Crystal  Symmetry  System  Functional  Remark  Result  experiment
cubic thoria  -  (001) biaxial strain, ε = -2%  LDA  doubtful  direction-averaged hole mass mh (harmonic mean) 1.190 mₑ  -
CoNi₇Ge₄Si₄  Pm  (010) biaxial strain, ε = -1%  r²SCAN  -  cell volume per atom 12.4 Å³/atom  -
TiNiCu2Al8  P422  -2.4% biaxial strain in the (110) plane  PBEsol  -  lattice parameter a 6.061 Å; cell parameter along the c axis 4.826 Å; density 4.216 g cm⁻³; avg. NN distance rNN 2.487 Å; shortest Cu nearest-neighbour distance 2.413 Å; longest Cu–neighbour distance in the first coordination sphere 2.605 Å  -
rock-salt ScN  Fm-3m  -1.2% uniaxial strain along [110]  LDA  -  cell volume per atom 10.8 Å³/atom  unstrained ScN (Fm-3m): volume 10.94 Å³/atom (diffraction)
La8N4S3Se3  Pm  -2.25% biaxial strain in the (001) plane  CHGNet 0.3.0 (machine-learned potential)  -  cell volume per atom 25.3 Å³/atom  -
ZrCrN2  P4/mmm  -  MS2  -  cell volume per atom 10.7 Å³/atom  -
AuAlOSe  R3m  -  PBE+D3(BJ)  -  electronic density of states near the Fermi level (within about 0.2 eV) 0.278 states/eV per atom; average band velocity magnitude at EF 8.612 10⁵ m/s  -
ordered Ta₀.₅Nb₀.₅C  P4/mmm  uniaxial [110] strain of +1.5%, laterally clamped  PET-OMat-S (machine-learned potential)  without LO-TO splitting  highest phonon wavenumber at q = 0 (without LO–TO splitting) 567 cm^-1  -
stannous oxide (SnO)  Pmn2₁  under 1 GPa  rVV10  -  cell volume per atom 18.8 Å³/atom  SnO (P4/nmm) at ambient pressure: volume 18.13 Å³/atom (296 K, diffraction)
Ba₃ZrTi₂O₉  P4/mmm  (100) biaxial strain, ε = +1.5%  PBEsol  -  half-trace of the in-plane stress tensor (compression negative) 4.952 GPa  -
GaB₃As₂Sb₂  P3m1  ε_[0001] = -0.8%, uniaxial  PBEsol  -  mean lateral strain ε_lat 0.100 %  -
magnesium metagermanate (MgGeO₃)  C2/m  ε_[100] = +0.75%, uniaxial  rigid-ion Morse (force field)  -  cell volume per atom 11.1 Å³/atom  unstrained MgGeO3 (C2/c): volume 10.88 Å³/atom (293 K, diffraction)
Cu₂InAlO₄  C2/m  (010) biaxial strain, ε = +1%  PET-OMat-S (machine-learned potential)  -  cell volume per atom 12.3 Å³/atom  -
ordered In₀.₃₇₅Ga₀.₆₂₅N  Pm  -  r²SCAN  doubtful: it includes the strain energy of another functional's geometry  formation energy -0.38 eV atom⁻¹  -
ScTaGa₂As₂  F222  -  SevenNet-l3i5 (machine-learned potential)  without LO-TO splitting  highest phonon wavenumber at q = 0 (without LO–TO splitting) 259 cm^-1  -
MnFeNi₂  Pmmm  -  PBEsol  -  cell volume per atom 10.8 Å³/atom  -
In₂NP  P6̄m2  -  PBE+D3(BJ)  -  cell volume per atom 24.4 Å³/atom  -
ordered W₀.₅Mo₀.₅O₃  -  two-dimensional crystal  HSE06  doubtful  EA 7.95 eV  -
GeSi₁₃  R3m  ε_[11̄00] = -2%, uniaxial  Tersoff (force field)  -  total energy per atom referenced to zero strain 3.517 meV/atom; axial stress under uniaxial loading (tensile positive) -2.755 GPa  -
AgCu₂Al₃  P2/m  +2.25% shear deformation between [100] and [010]  PBEsol  -  electronic density of states near the Fermi level (within about 0.2 eV) 0.313 states/eV per atom; total energy per atom referenced to zero strain 0.726 meV/atom  -
KCuVN₂  P4̄m2  ε_[110] = -1%, uniaxial  PBE  -  net magnetic moment μ 0.17 μB per atom  -
Ni₂P₂S₃Se₃  R3  -  SCAN  doubtful: it includes the strain energy of another functional's geometry  formation energy -0.38 eV atom⁻¹  -
Ga₂SeTe₂  -  two-dimensional crystal  PET-MAD-S 1.6 (machine-learned potential)  without LO-TO splitting  highest phonon wavenumber at q = 0 (without LO–TO splitting) 228 cm^-1  -
La₂ScAlO₆  I4/m  under 4 GPa  PET-OMAD-S (machine-learned potential)  -  cell volume per atom 11.8 Å³/atom  -
nickel trialuminide (NiAl₃)  R3̄m  (0001) biaxial strain, ε = -0.75%  PBE  -  electronic density of states near the Fermi level (within about 0.2 eV) 0.310 states/eV per atom; average band velocity magnitude at EF 7.166 10⁵ m/s  -
ordered WGe₀.₅Si₁.₅  Cmmm  -  PBEsol  -  cell volume per atom 13.7 Å³/atom  -
tetragonal PdO  P42/mmc  -  PBEsol  -  elastic constant C44 28.58 GPa; Poisson's ratio (Voigt–Reuss–Hill average) 0.407; polycrystalline P-wave velocity 5.296 km s⁻¹; S-wave velocity of the polycrystalline material 2.093 km s⁻¹; Debye temperature from elastic wave velocities 306.1 K  -
InBN₂  P3m1  -  PBEsol  -  cell volume per atom 10.6 Å³/atom  -
Ta₃Nb₃C₂B₄  P3̄m1  -  MACE-MPA-0 (machine-learned potential)  -  elastic constant C44 228.2 GPa; Poisson's ratio (Voigt–Reuss–Hill average) 0.246; polycrystalline P-wave velocity 7.366 km s⁻¹; S-wave velocity of the polycrystalline material 4.273 km s⁻¹; Debye temperature from elastic wave velocities 618.1 K  -
MgSn₅O₆  P4mm  (001) biaxial strain, ε = +1.5%  PBE+D3(BJ)  -  direction-averaged hole mass mh (harmonic mean) 1.476 mₑ; total energy per atom referenced to zero strain 3.745 meV/atom; half-trace of the in-plane stress tensor (compression negative) 2.383 GPa  -
PtSSe  P3m1  P3m1 atomic arrangement with 12% mixed pairs  rev-vdW-DF2  doubtful: it includes the strain energy of another functional's geometry  formation energy -0.43 eV atom⁻¹  -
Ge₄SSe₂Te  Pm  (001) plane strained biaxially by +2%, remaining dimensions unchanged  PBEsol  -  direction-averaged hole mass mh (harmonic mean) 0.463 mₑ  -